Calculated properties

- W2CSe2 (R-3m): rVV10 (remark: without LO-TO splitting) highest-frequency Γ mode without LO–TO splitting 616 1/cm
- orthorhombic AuPd₃In₂ (No. 38): MACE-MPA-0 (machine-learned potential) (remark: without LO-TO splitting) highest-frequency Γ mode without LO–TO splitting 158 1/cm
- monoclinic SiO₂ (No. 5), -0.8% (010) biaxial strain: HISS (remark: without LO-TO splitting) highest-frequency Γ mode without LO–TO splitting 1266 1/cm; vs experiment: unstrained SiO2 (P42/mnm): highest zone-centre phonon 966.2 cm⁻¹ (Raman)
- HgCd3S3Se (R3m), on the lattice of HgZn3S3Se: HSE06 (remark: without LO-TO splitting) highest-frequency Γ mode without LO–TO splitting 368 1/cm
- trigonal Sn₂S₃ (No. 164): r2SCAN+rVV10 (remark: without LO-TO splitting) highest-frequency Γ mode without LO–TO splitting 299 1/cm
- HfZrSnSe6 (P312), -1.5% biaxial strain in the (0001) plane, other dimensions held: r2SCAN+D3(BJ) (remark: without LO-TO splitting) highest-frequency Γ mode without LO–TO splitting 250 1/cm
- tetragonal BaWSe₄ (No. 141), -1% (001) biaxial strain: r²SCAN (remark: without LO-TO splitting) highest-frequency Γ mode without LO–TO splitting 322 1/cm
- tetragonal MgTiGa₂ (No. 123), -0.8% strain applied along the [001] axis: r²SCAN (remark: without LO-TO splitting) highest-frequency Γ mode without LO–TO splitting 328 1/cm
- AlTe (Fm-3m), -0.75% uniaxial strain along [001]: HSE06 (remark: without LO-TO splitting) highest-frequency Γ mode without LO–TO splitting 154 1/cm
- zinc-blende GaN (F-43m), +2.25% uniaxial strain along [111]: PBEsol (remark: without LO-TO splitting) highest-frequency Γ mode without LO–TO splitting 531 1/cm; vs experiment: unstrained GaN (F-43m): highest zone-centre phonon 552 cm⁻¹
- kesterite Cu2ZnSnSe4 (I-4), at 3 GPa: PBEsol (remark: without LO-TO splitting) highest-frequency Γ mode without LO–TO splitting 237 1/cm; vs experiment: Cu2ZnSnSe4 (I-4) at ambient pressure: highest zone-centre phonon 236 cm⁻¹ (powder, Raman)
- monoclinic ordered Nb₀.₄Ta₀.₆ (No. 12): PET-OMat-S (machine-learned potential) (remark: without LO-TO splitting) highest-frequency Γ mode without LO–TO splitting 180 1/cm
- trigonal PNO (No. 145): r²SCAN (remark: without LO-TO splitting) highest-frequency Γ mode without LO–TO splitting 1347 1/cm
- tetragonal Fe₂PtPd (No. 123), (001) in-plane biaxial strain of +2.4%, no out-of-plane cell relaxation: SevenNet-l3i5 (machine-learned potential) (remark: without LO-TO splitting) highest-frequency Γ mode without LO–TO splitting 197 1/cm
- monoclinic Sc₂AlN₃ (No. 12): r²SCAN (remark: without LO-TO splitting) highest-frequency Γ mode without LO–TO splitting 765 1/cm
- rhombohedral ordered In₀.₇₅Al₀.₂₅Sb₀.₅As₀.₅ (No. 160), +2.4% (0001) biaxial strain: PBEsol (remark: without LO-TO splitting) highest-frequency Γ mode without LO–TO splitting 331 1/cm
- TiIrGe (P-6m2): PET-OMat-S (machine-learned potential) (remark: without LO-TO splitting) highest-frequency Γ mode without LO–TO splitting 256 1/cm
- WO3 (P21/c), +1.2% shear strain between [001] and [010]: r²SCAN (remark: without LO-TO splitting) highest-frequency Γ mode without LO–TO splitting 1071 1/cm
- rhombohedral LaInTe₂ (No. 160): r²SCAN (remark: without LO-TO splitting) highest-frequency Γ mode without LO–TO splitting 133 1/cm
- rhombohedral LuTiN₂ (No. 166): PET-MAD-S 1.6 (machine-learned potential) (remark: without LO-TO splitting) highest-frequency Γ mode without LO–TO splitting 636 1/cm
- monoclinic MgPbCdSnTe₄ (No. 10): PET-MAD-S 1.6 (machine-learned potential) (remark: without LO-TO splitting) highest-frequency Γ mode without LO–TO splitting 173 1/cm
- cubic MnSTe (No. 216): PET-OMat-S (machine-learned potential) (remark: without LO-TO splitting) highest-frequency Γ mode without LO–TO splitting 427 1/cm
- trigonal ordered WS₁.₂₅Se₀.₇₅ (No. 156), P = 1 GPa: r2SCAN+D3(BJ) (remark: without LO-TO splitting) highest-frequency Γ mode without LO–TO splitting 439 1/cm
- MgBiSbF8 (Cm): r2SCAN+D3(BJ) (remark: without LO-TO splitting) highest-frequency Γ mode without LO–TO splitting 545 1/cm
- monoclinic BaHBrCl (No. 6), +0.5% (001) biaxial strain: r2SCAN+D4 (remark: without LO-TO splitting) highest-frequency Γ mode without LO–TO splitting 4355 1/cm
- orthorhombic ordered Ta₀.₅Nb₀.₅As₀.₅P₀.₅ (No. 25): HSE06 (remark: without LO-TO splitting) highest-frequency Γ mode without LO–TO splitting 393 1/cm
- tetragonal ordered In₀.₈Ga₀.₂N (No. 82): PBEsol (remark: without LO-TO splitting) highest-frequency Γ mode without LO–TO splitting 599 1/cm
- tetragonal ordered KCsS₀.₅Se₀.₅ (No. 99): PET-OMat-S (machine-learned potential) (remark: without LO-TO splitting) highest-frequency Γ mode without LO–TO splitting 189 1/cm
- Fe4TiSi3 (P4/mmm): HSE06 (remark: without LO-TO splitting) highest-frequency Γ mode without LO–TO splitting 517 1/cm
- cubic Zr₆InSi (No. 200): SevenNet-l3i5 (machine-learned potential) (remark: without LO-TO splitting) highest-frequency Γ mode without LO–TO splitting 235 1/cm
- monoclinic Ga₂Hf₂O₇ (No. 12): SevenNet-l3i5 (machine-learned potential) (remark: without LO-TO splitting) highest-frequency Γ mode without LO–TO splitting 760 1/cm
- RuZnGaAl (F-43m): HSE06 (remark: without LO-TO splitting) highest-frequency Γ mode without LO–TO splitting 274 1/cm